First-principles data

Task: estimate the r2SCAN+rVV10 result for orthorhombic zinc antimonite in Pnma.
Answer: Wulff-averaged surface energy 0.49 J/m², percentage area of the main crystallographic form in the equilibrium habit 49 %, flatness of the equilibrium crystal habit 1.05, degree of elongation of the equilibrium particle shape 2.1 and E_f of a 5 nm nanoparticle -1.409 eV atom⁻¹

Task: estimate the DFT (r2SCAN) result for the (131) orthorhombic ZrGeSi surface in Cmcm.
Answer: workfunction 4.3 eV

Q: What does hybrid DFT (HSE06) give for theta-aluminum(III) oxide in C2/m?
A: The magnetization M is 0.0 μB per atom.

Task: estimate the DFT (r2SCAN) result for triclinic TlAl7W12O48 in P1.
Answer: magnetization M 0.0 μB per atom

Task: estimate the DFT (r2SCAN) result for SrRuO3 in P321.
Answer: volume 14 Å³ per atom
When SrRuO3 (Pnma) is measured, the volume is 12.08 Å³/atom (diffraction).

Task: estimate the DFT (r2SCAN) result for the (0001) surface of NaTi2TaN4 in P63/mmc.
Answer: E_surf 0.8 J/m²

Q: What does DFT (r2SCAN) give for VNiPt in Ama2?
A: The volume is 13 Å³ per atom.

Task: estimate the DFT (r2SCAN) result for SnSi9 in P21.
Answer: E_f 0.1 eV atom⁻¹

Task: estimate the DFT (r2SCAN) result for CaOs2Ge2 in I4/mmm.
Answer: E_f -0.3 eV atom⁻¹

Task: estimate the r2SCAN+rVV10 result for the (120) orthorhombic LiHg2InS4 surface in Pmn21.
Answer: E_surf 0.4 J/m²

Q: What does DFT (r2SCAN) give for Cs3Y2I9 in R-3c?
A: The shear modulus is 3 GPa and the Young's modulus E is 8 GPa.

Q: What does DFT (r2SCAN) give for Dy3YSe6 in R-3 (remark: 4f moments left out)?
A: The magnetization M is 0.0 μB per atom.

Task: estimate the the study of a defect (r2SCAN, against HSE06's band edges) result for hydrogen at an interstitial site (H_i) in tetragonal Be2PoTe in P-4m2.
Answer: defect formation energy for a midgap Fermi level, minimized over the allowed atomic chemical potentials 1.71 eV

Q: What does DFT-PBEsol give for δ′-dititanium nitride?
A: The bulk elastic modulus is 194 GPa.

Q: What does r2SCAN+rVV10 give for tetragonal NaNd2Co2Si2 in I4/mmm?
A: The bulk elastic modulus is 33 GPa.

Q: What does DFT (r2SCAN) give for Hf3WN6 in Ia-3?
A: The calculated min. direct gap is 1.35 eV.